| crystal | symmetry | case | experimental value | functional | remark | result |
|---|---|---|---|---|---|---|
| Ca₅Sb₂O₂ | P4/mmm, no. 123 | - | - | r2SCAN+rVV10 | - | hole mass in the heaviest direction 0.97 mₑ; holes' distance to the next band at their edge 0.00 eV; electrons' least distance to the next band, among the states near their edge 0.36 eV; holes' least distance to the next band, among the states near their edge 0.00 eV; distance from the electrons' edge to the other spin's 0.00 eV; distance from the holes' edge to the other spin's 0.00 eV |
| Tb2RuIn | Fm-3m | - | - | a learned potential, Reuss's bound at 300 K, on a structure that the potential relaxed and DFT didn't | - | Reuss bulk modulus at 300 K by a learned potential 88.5 GPa |
| rhombohedral indium monoselenide | - | - | density 5.53 g/cm³ (rhombohedral) | r2SCAN+rVV10 | - | density 5.47 g/cm³; energy above competing phases -42 meV/atom; cohesive energy 3.33 eV/atom |
| PaLiN₂ | I4₁/amd, no. 141 | - | - | optB86b-vdW | - | volume 13.9 Å³/atom |
| MgSbAsO₆ | P312, no. 149 | - | - | DFT (PBE) | - | mean electron mass 0.33 m_e |
| SnAgSm₃S₇ | P6₃, no. 173 | - | - | r2SCAN meta-GGA | 4f moments left out | net moment 0.00 μB/atom |
| CuNi₂Mg₃H₃ | P3̄m1, no. 164 | - | - | r2SCAN meta-GGA | - | density 4.54 g/cm³; cohesive energy 2.98 eV/atom; states at Fermi level 0.203 per eV per atom |
| alpha-tin monoselenide | - | - | SnSe (Fm-3m): volume 27.27 Å³/atom (diffraction) | r2SCAN+rVV10 | - | volume 26.9 Å³/atom |
| BaTeCl₆ | R3̄, no. 148 | - | - | r2SCAN+rVV10 | - | volume 30.5 Å³/atom |
| NbTiLuO₆ | Imm2, no. 44 | - | - | HSE06 hybrid DFT | - | volume 10.3 Å³/atom |
| LaIrP | I41md | - | - | r2SCAN meta-GGA | - | phonon-limited resistivity at 300 K along the best direction in r2SCAN 98.49 μΩ cm; ratio of the highest to the lowest resistivity by direction in r2SCAN 1.02; phonon-limited resistivity at 77 K by Ziman's formula in r2SCAN 18.45 μΩ cm; rise of the phonon-limited resistivity with temperature at 300 K in r2SCAN 0.36 % per K; Drude lifetime of the electrons at 300 K in r2SCAN 4.8 fs; plasma energy in r2SCAN 3.19 eV |
| lanthanum copper oxysulfide (LaCuOS) | P4/nmm, no. 129 | - | band gap 3.1 eV (298 K) | r2SCAN+rVV10 | - | calculated band gap 1.91 eV |
| CdBa₂Cl₆ | P6̄2m, no. 189 | - | - | r2SCAN+rVV10 | - | energy of formation -2.42 eV/atom |
| iron diantimonide (FeSb₂) | Pnnm, no. 58 | spin-unpolarized | FeSb2 (marcasite, Pnnm): smallest direct gap 0.13 eV (optical conductivity) | r2SCAN meta-GGA | - | calculated least direct gap 0.41 eV |
| Al₂GaRh | P4₂/mnm, no. 136 | - | - | r2SCAN meta-GGA | - | energy of formation -0.57 eV/atom |
| PtRbCsC₂ | P3̄m1, no. 164 | - | - | r2SCAN+rVV10 | - | volume 27.2 Å³/atom |